Compound  Space group  System  Functional  Remark  Result  measured
KYSn₂O₆  I-42m, tetragonal  -  DFT (LDA)  -  CBM effective mass 0.30 m0  -
ScZnAlO₄  R3m, rhombohedral  -  DFT-PBEsol  -  heat of formation -2.80 eV/atom  -
LaLuAl₂O₆  R32, rhombohedral  (0001) plane strained biaxially by -2.4%  DFT-r2SCAN  -  strain perpendicular to the (0001) plane 1.212 %  -
SnO2  P3121  -  DFT-PBE  -  cell volume per atom 18.5 Å³/atom  SnO2 (P42/mnm): volume = 11.91 Å³/atom (diffraction)
Sn₂GeSi₇  Cm, monoclinic  -  HSE06@PBE  -  calculated minimum direct energy gap 1.126 eV  -
Sn₄As₃  R-3m, rhombohedral  uniaxial strain ∥ [1-100]: +1.2%  DFT-PBEsol  -  a 4.118 Å; cell parameter along the c axis 35.71 Å; density 6.700 g/cm3; mean nearest-neighbour (NN) spacing 2.803 Å; shortest center-to-vertex distance in the Sn coordination polyhedron 2.765 Å; longest Sn bond length in the first coordination shell 3.006 Å  unstrained Sn4As3 (R-3m): a = 4.087, c = 36.045 Å (X-ray diffraction)
WMoSe₂Te₂  P3m1, trigonal  (0001) plane strained biaxially by +0.75%  rVV10  -  a 3.499 Å; density 7.942 g/cm3; mean nearest-neighbour (NN) spacing 2.663 Å; shortest center-to-vertex distance in the Mo coordination polyhedron 2.603 Å; longest Mo bond length in the first coordination shell 2.747 Å; strain perpendicular to the (0001) plane -0.397 %  -
SbSeS  C2/m, monoclinic  pressurized to 0.5 GPa  PBE+D3(BJ)  -  longest Se bond length in the first coordination shell 2.816 Å; relative volume change -1.549 %  -
hexagonal boron nitride  -  -  vdW-DF  doubtful  directional harmonic mean hole mass ⟨1/mh*⟩⁻¹ 1.017 m0  -
InGa₅N₆  R3, rhombohedral  (11-20) plane strained biaxially by +0.8%  GFN1-xTB (tight binding)  -  strain energy 0.991 meV per atom; average in-plane normal stress (+ tensile, − compressive) 1.451 GPa  -
LiV2O4  P21/m  -4.5% uniaxial strain along [001]  DFT-PBE  -  cell volume per atom 10.6 Å³/atom  unstrained LiV2O4 (Fd-3m): volume = 10.00 Å³/atom (295 K, diffraction)
LaAgPb₅  P4/mmm, tetragonal  (001) plane strained biaxially by +1.5%  DFT-PBE  doubtful  strain energy 1.024 meV per atom  -
Ba2ZrSi2O8  P4bm  +1.5% biaxial strain in the (001) plane  DFT-PBE  -  directional harmonic mean hole mass ⟨1/mh*⟩⁻¹ 3.076 m0; strain energy 4.145 meV per atom; average in-plane normal stress (+ tensile, − compressive) 2.863 GPa  -
Pb2SSe  P4/mmm  -  SevenNet-l3i5 (machine-learned potential)  -  cell volume per atom 28.6 Å³/atom  -
Y₂GaAlN₄  P3m1, trigonal  pressurized to 3 GPa  GW (G₀W₀@PBE)  -  calculated energy gap 2.02 eV  -
La₂OSe₂  P2₁/c, monoclinic  (001) plane strained biaxially by -0.8%  DFT-PBEsol  -  strain energy 1.274 meV per atom; average in-plane normal stress (+ tensile, − compressive) -1.035 GPa  -